Simulation summary

Compound, Symmetry, Case, Theory, Remark, Result, experimental value
Ga2Cu3Sc, P63/mmc, -, r²SCAN, -, enthalpy of formation -0.32 eV/atom, -
InAsSe, Pbam, "temperature: 300, grain: 20", Boltzmann equation in r²SCAN+rVV10, -, "direction-averaged lattice contribution to the thermal conductivity at 300 K from Boltzmann transport theory at the r2SCAN level 4.27 W/m-K; lowest directional κ_L at 300 K (r2SCAN, phonon BTE) 0.76 W/m-K; lattice thermal conductivity anisotropy ratio κ_max/κ_min at 300 K (BTE, r2SCAN) 13.96; mean fractional phonon linewidth at T = 300 K from r²SCAN Boltzmann transport calculations 0.78 %; relative coherence contribution to the lattice thermal conductivity at 300 K (BTE, r2SCAN) 1.50 %; orientationally averaged lattice contribution to the thermal conductivity for a crystallite size of 20 nm at 300 K (vdW-corrected r2SCAN) 1.56 W/m-K", -
chalcopyrite SnBeAs2 (111), -, -, r²SCAN, may be polar, surface energy γ 0.93 J/m^2, -
MnMg3Te4, P-4m2, transition: Néel, "r²SCAN fit to orders, Monte Carlo", -, T_N from exchange constants fitted to spin-configuration energies 71 K, -
Sc3Mg2Zr, P4/mmm, -, "r²SCAN+rVV10, from the optical spectrum", -, Drude plasma frequency 3.26 eV, -
Zn3Pd5Sr4, Pm, -, r²SCAN, -, calculated E_gap 0.00 eV, -
SnCdLi2S4, Pmn21, -, HSE, -, calculated E_gap 3.10 eV, "band gap = 3.26 eV (powder, diffuse reflectance)"
Ta3O8, Pmma, -, HSE, -, calculated E_gap 0.00 eV, -
PdCa3, Pnma, -, r²SCAN, -, net transport spin polarization along the majority-spin direction 0.00 %; min. plasma freq. over all directions 2.34 eV; maximum plasma frequency over all directions 2.85 eV; resistivity scaling figure of merit ρ_0 × λ 28.6 10⁻¹⁶ Ω m²; resistivity–mean free path product along the most favorable axis 25.0 10⁻¹⁶ Ω m²; resistivity scaling figure of merit ρ_0 × λ (worst axis) 35.2 10⁻¹⁶ Ω m², -
MgNa2Te2, Ibam, -, r²SCAN+rVV10, -, elastic shear modulus 10 GPa; E-modulus 26 GPa, -
ThBa3Se7, Imm2, -, "AMSET without the carriers' screening of phonons (r²SCAN's bands fitted to HSE06's, with spin-orbit coupling)", -, "relative contribution of polar optical phonons to electron scattering in the pure crystal at 300 K 91 %; n-type power factor anisotropy at 300 K (AMSET, best-axis peak over worst-axis value at the same doping) 1000; AMSET power factor at 300 K and optimal electron doping along the most favourable axis 14.6 μW/(cm K²); AMSET n-type conductivity at 300 K for n = 10¹⁹ cm⁻³ 31 S/cm; μ_e (n = 10¹⁹ cm⁻³, 300 K, AMSET) 19 cm2/V·s", -
Be2BO3F, R-3c, -, HSE, -, calculated minimum direct energy gap 8.16 eV, -
ordered Ga0.5Al0.5N, P3m1, -, the Bethe-Salpeter equation for an X-ray absorption spectrum (on r²SCAN's bands), -, N K-edge XANES first-peak cross section (BSE) 2.62 Mb, -
GaGeS3, P-31m, -, r²SCAN+rVV10, -, enthalpy of formation -0.49 eV/atom, -
Sc3SeS2, P-3m1, NSP calculation, r²SCAN, -, atomic volume 18.6 Å3/atom, -
Pt7Ni2, P-31m, -, r²SCAN, -, enthalpy of formation -0.09 eV/atom, -
W2CuLaO8, P-1, -, HSE, -, optical dielectric constant 4.11; lowest zone-center optical phonon frequency 47 cm^-1; highest zone-centre phonon wavenumber with the longitudinal-optical (LO) correction 983 cm^-1, -
chalcopyrite InAgSe2, -, "temperature: 900, bands: hse06, carriers: electrons, doping: 19", phonons at Γ and the response to a field (r²SCAN), -, total (electronic + ionic) dielectric constant passed to AMSET 11.5; effective polar optical phonon energy 23 meV, -
ZrSc2N3, Immm, -, GGA-PBEsol, -, bulk modulus B_0 233 GPa, -
Ga2Si2O7, P21/c, -, HSE, -, calculated minimum direct energy gap 5.84 eV; calculated band gap with SOC 5.81 eV; density 4.21 g cm⁻³; energy relative to competing phases 41 meV/atom, -
Sn2Ni2VY (0001), R3m, NSP calculation, r²SCAN, may be polar, surface energy γ 1.31 J/m^2, -
ordoñezite (ZnSb2O6), -, -, an optimally tuned hybrid (PBE-based), -, optimally tuned short-range exact-exchange fraction 26.1 %; Wannier spread Ω of the orbital used for tuning 0.82 Å², -
CdSr2P2, Cmc21, -, "r²SCAN+rVV10, at 300 K with vibrations", -, phonon-corrected volume V at 300 K from the r2SCAN meta-GGA 27.07 Å3/atom, -
WNi4, I4/m, -, r²SCAN, -, elastic shear modulus 106 GPa; E-modulus 279 GPa, "WNi4 (alloy, Fm-3m): Young's modulus = 253 GPa (film, nanoindentation)"